[HSE06@PBE] F2OSn2 [C2/m], -1% biaxial strain parallel to (001) (remark: doubtful: the k-points may have missed a band edge, or a crossing of bands): calculated band gap = 3.1 eV
[DFT (PBEsol)] BiCuPd2 [P-6m2]: density of states within about 0.2 eV of the Fermi level = 0.440 states/eV per atom, mean Fermi velocity = 6.555 10⁵ m/s
[PBEsol0] AgAlCl4 [P-42c]: calculated smallest direct gap = 5.871 eV
[PET-OMat-S (machine-learned potential)] GeSiW [Cm]: bulk modulus = 186 GPa
[DFT (r2SCAN)] AlCNbTi [P-6m2], +1.6% biaxial strain parallel to (0001): volume = 14 Å³ per atom
[DFT (LDA)] HfSSe, 2D sheet, uniaxially strained by -1.6% along a shortest lattice vector: lowest optical phonon at the zone centre (negative if imaginary) = 51.43 cm⁻¹
[DFT (r2SCAN)] AsCoIrP [Pmm2]: density of states within about 0.2 eV of the Fermi level = 0.560 states/eV per atom
[PBE+D3(BJ)] MgO2Sn [Imma], under 2 GPa: longest distance from Mg to its first shell of neighbours = 1.997 Å, change in volume = -5.117 %
[GW (G0W0@PBEsol)] beta-GaHO2: calculated smallest direct gap = 5.499 eV; vs expt.: GaHO2 (Pnma): band gap 4.9 eV (nanostructure, UV-vis absorption)
[CHGNet 0.3.0 (machine-learned potential)] L12 Co3Ta, +1.5% biaxial strain parallel to (110): volume = 12 Å³ per atom; vs expt.: unstrained Co3Ta (Pm-3m): volume 12.36 Å³/atom (diffraction)
[DFT (PBE)] CeTe3, 2D sheet, biaxial in-plane strain ε = -2% (remark: doubtful): magnetic moment = 0.2 μB per atom
[HSE06@PBE] ordered GaP0.75As0.25 [Cm], -1.5% strain applied along the [010] axis: calculated band gap = 1.9 eV; vs expt.: GaP0.75As0.25 (alloy, F-43m): band gap 2.12 eV (300 K, indirect, single-crystal epitaxial film, optical measurement)
[PET-MAD-S 1.6 (machine-learned potential)] Bi2CdSi [P-4m2]: formation energy = 0.3 eV per atom
[DFT (PBE)] HfZrS4 [Pmmn]: electron effective mass = 0.53 electron masses
[revTPSS] BiSbSe4Sn [R3m], +2% strain applied along the [0001] axis: density of states within about 0.2 eV of the Fermi level = 0.439 states/eV per atom
[optB86b-vdW] CGe2Si [Cm]: density of states within about 0.2 eV of the Fermi level = 0.053 states/eV per atom
[PBE+U] Cr3MoO12Sr4 [P4/mmm]: magnetic moment = 0.1 μB per atom
[MACE-MPA-0 (machine-learned potential)] Ag7CuNi4Sn4 [Pm], +2% biaxial strain in the (010) plane, other dimensions held: energy relative to the unstrained cell = 6.379 meV/atom, mean in-plane stress, positive in tension = 2.841 GPa
[DFT (PBEsol)] CsH2O4P [P21/m] (remark: without LO-TO splitting): highest zone-center phonon = 2527 cm⁻¹; vs expt.: CsH2O4P (P21): highest zone-centre phonon 2680 cm⁻¹ (80 K, Raman)
[DFT (PBE)] CoGe2Pt [Pmc21]: density of states within about 0.2 eV of the Fermi level = 0.276 states/eV per atom
[hybrid DFT (HSE06)] MnPtSb [F-43m]: largest spin moment on one atom = 4.287 μB; vs expt.: ordered moment 4.02 μB (for Mn, the spin part alone, by x-ray magnetic circular dichroism)
[SCAN] BaFe2OS2 [Pmmn]: density of states within about 0.4 eV of the Fermi level = 0.327 states/eV per atom, spin polarisation near the Fermi level = -97.40 %, largest spin moment on one atom = 3.475 μB; vs expt.: ordered moment 3.17 μB (for Fe, 1.8 K, neutron powder diffraction)
[rVV10] C3Ge2Si4Ta [P3m1], under 2 GPa: volume = 14 Å³ per atom
[HSE03] BN5Sc4 [C2/m]: calculated band gap = 0.9 eV
[DFT (PBEsol)] CoNi2Sn6 [Immm]: calculated band gap = 0.0 eV
[HSE06@PBE] Bi2GeTe4, 2D sheet, uniaxial ΔL/L_0 = +1% along the in-plane direction orthogonal to a shortest lattice vector: calculated smallest direct gap = 0.956 eV
[DFT (PBEsol)] h-BN-type MgO: volume = 11 Å³ per atom; vs expt.: MgO (Fm-3m): volume 9.34 Å³/atom (diffraction)
[PBE0@PBE] willemite-II N4Si3, +2.4% biaxial strain parallel to (111): calculated band gap = 5.8 eV; vs expt.: unstrained N4Si3 (amorphous): band gap 5.0 eV (approximate value)
[EAM (force field)] CoFeNi2 [P4mm], -1% uniaxial strain along [001]: energy relative to the unstrained cell = 0.230 meV/atom, uniaxial stress, positive in tension = -0.630 GPa
[PET-MAD-S 1.6 (machine-learned potential)] Ru3AuAlB7 [Pm], +2% biaxial strain in the (001) plane: energy relative to the unstrained cell = 7.004 meV/atom, mean in-plane stress, positive in tension = 5.136 GPa
[DFT (PBEsol)] CsO6Os2 [Fd-3m]: density of states within about 0.4 eV of the Fermi level = 0.593 states/eV per atom
[DFT (PBEsol)] wurtzite ZnO [P63mc], -2.4% biaxial strain in the (0001) plane, other dimensions held: mean in-plane stress, positive in tension = -8.542 GPa